First-principles data

RuPt$_{6}$Ni [P4/mmm] was studied in DFT-PBEsol, where its average volume per atom equals 14.3 Å^3/atom.

InAl$_{2}$Sb$_{3}$ [Imm2] was studied in SevenNet-0+D3(BJ) (machine-learned potential), where its average volume per atom equals 31.0 Å^3/atom.

LiMnAs [P4/nmm] (-1% biaxial strain in the (100) plane) was studied in PET-OMat-S (machine-learned potential), where its average volume per atom equals 15.5 Å^3/atom. In experiments on unstrained LiMnAs (P4/nmm), the volume is 18.72 Å³/atom (diffraction).

Within PET-OMat-S+D3(BJ) (machine-learned potential), C$_{6}$Cl$_{2}$N$_{2}$S$_{4}$ [P2$_{1}$/c] (-1.2% (001) biaxial strain) is found to have an average volume per atom of 16.2 Å^3/atom. Experimentally, unstrained C6Cl2N2S4 (P21/c) has a volume of 16.90 Å³/atom (293 K, diffraction).